HSE03 run on TiPt2Ge3 in Pm finished: volume = 17 Å³ per atom
optB88-vdW run on LuAgSSe in R-3m finished: volume = 23 Å³ per atom
r2SCAN+rVV10 run on HfTaNi4Si4 in Cmmm, at 20 gigapascals finished: volume = 12 Å³ per atom
PET-OMat-S+D3(BJ) (machine-learned potential) run on In3GaSe2S2 in R3m, +3% uniaxial strain along [11-20] finished: volume = 27 Å³ per atom
MACE-MPA-0 (machine-learned potential) run on Au2SrSnCl6 in R-3 (remark: doubtful: it relaxed to a cell whose proportions differ from the given one's by over 8%) finished: volume = 31 Å³ per atom
HSE06 hybrid DFT run on AlB2-type TiB2, -1.5% [11-20] uniaxial strain finished: volume = 8 Å³ per atom [observed: unstrained TiB2 (P6/mmm): volume 8.59 Å³/atom (diffraction)]
vdW-DF2 run on FeSi in Pm-3m finished: volume = 11 Å³ per atom
DFT (PBEsol) run on MgZn5S2Se2Te2 in C2 finished: volume = 24 Å³ per atom
N12 run on SnCd3STe3 in Pm finished: volume = 27 Å³ per atom
r2SCAN meta-GGA run on NaLiCuPS4 in I-4, (001)-plane biaxial strain: -0.8% finished: volume = 20 Å³ per atom
r2SCAN+D3(BJ)-ATM run on CuGeBiTe in R3m finished: volume = 28 Å³ per atom
rVV10 run on VTe2 in P63mc finished: volume = 27 Å³ per atom [observed: VTe2 (C2/m): volume 24.47 Å³/atom (diffraction)]
r2SCAN meta-GGA run on ordered Mg0.8Cd0.2O in I4/m finished: volume = 10 Å³ per atom
DFT (PBEsol) run on LiPtGa2 in Fm-3m finished: volume = 14 Å³ per atom [observed: volume 13.87 Å³/atom (diffraction)]
HISS run on L21 ZrRu2Sn, (001)-plane biaxial strain: -0.5% finished: volume = 16 Å³ per atom
DFT (PBEsol) run on BiSb3O8 in C2 finished: volume = 13 Å³ per atom